| Compound | Symmetry | System | Method | Remark | Result | experiment |
|---|---|---|---|---|---|---|
| SnAsSe3 | - | sheet | HSE03 | - | valence band maximum below the vacuum level 5.38 eV | - |
| ordered NiSi0.25Ge0.75 | #31 | - | PET-OMat-S (machine-learned potential) | - | B0 140 GPa | - |
| MgGeN2 (magnesium germanium nitride) | #166 | +1.6% [0001] uniaxial strain | PBE | without LO-TO splitting | maximum zone-center phonon frequency (no LO-TO splitting) 641 cm-1 | - |
| Co3NiSiPb | #156 | -1.5% [0001] uniaxial strain | PBE | - | electronic density of states near the Fermi level (within about 0.2 eV) 1.197 states/eV per atom; spin polarization near EF -45.36 %; maximum site-projected spin moment 0.877 μ_B | - |
| CsMn2B2 | I4/mmm | on the lattice of CsMn2P2 | PBE | - | electronic density of states near the Fermi level (within about 0.2 eV) 0.453 states/eV per atom; spin polarization near EF 10.51 %; maximum site-projected spin moment 1.888 μ_B | - |
| KBiO2 | R-3m | at 5 GPa | PBEsol | - | volume per atom 16.2 A^3/atom | KBiO2 (C2/c) at ambient pressure: volume 18.92 Å³/atom (diffraction) |
| In2NSb | R3m | - | WC | doubtful | average Fermi velocity 5.166 10⁵ m/s | - |
| EuLa3Rh2Al14 | #44 | - | PBE+U | - | E_f -0.53 eV/atom | - |
| Sr2InPS6 | Pmm2 | - | PBEsol | - | E_f -0.99 eV/atom | - |
| Ge3C5 | P-43m | - | PET-OMAD-S (machine-learned potential) | - | minimum optical phonon frequency ω_min at the Γ point (imaginary modes negative) 238.6 cm-1 | - |
| YSc2InP4 | #139 | - | PBEsol | without LO-TO splitting | maximum zone-center phonon frequency (no LO-TO splitting) 334 cm-1 | - |
| CTiO4 | #216 | - | AM05 | doubtful | orientationally averaged effective hole mass (harmonic average) 1.550 m_0 | - |
| ordered Ba0.5Sr0.5O | #166 | (0001) biaxial strain, ε = -3% | PBE | - | ε∞ (isotropic average) 4.131 | - |
| NbTiS4 | #187 | - | rVV10 | - | E_f -1.23 eV/atom | - |
| Ga2Al2P3As | Cm | - | r2SCAN | - | orientationally averaged effective hole mass (harmonic average) 0.323 m_0 | - |
| KAsO2 (potassium arsenite) | #166 | - | MACE-MPA-0 (machine-learned potential) | without LO-TO splitting | maximum zone-center phonon frequency (no LO-TO splitting) 367 cm-1 | - |
| half-Heusler ScPtSb | - | - | LDA | - | volume per atom 20.6 A^3/atom | - |
| ordered NaTa0.5Nb0.5O3 | #146 | +1% [0001] uniaxial strain | PBE | doubtful | orientationally averaged effective hole mass (harmonic average) 3.164 m_0 | - |
| SrYIr4C4 | #22 | under 2 GPa | PBEsol | - | calculated energy band gap 0.00 eV | - |
| MgZn5O6 | #8 | - | PBE | - | lattice parameter along the a axis 11.99 angstrom; length of lattice vector b 3.294 angstrom; c 7.762 angstrom; density ρ 5.005 g/cm3; mean NN distance 1.997 angstrom; β (conventional cell) 104.6 deg | - |
| KF (potassium fluoride) | #225 | +2% [001] uniaxial strain | revPBE+D3(BJ) | - | strain-induced change in total energy 1.458 meV per atom; tension-positive uniaxial stress 1.191 GPa | - |
| ordered Ga0.5Al0.5Sb | #8 | +1.6% [001] uniaxial strain | LDA | - | strain-induced change in total energy 1.515 meV per atom; tension-positive uniaxial stress 1.107 GPa | - |
| ordered Hf0.25Ti0.75O2 | #115 | - | PBE | - | calculated energy band gap 2.10 eV | - |
| TaAg3 | Pm-3m | - | PET-MAD-S 1.6 (machine-learned potential) | - | volume per atom 17.2 A^3/atom | - |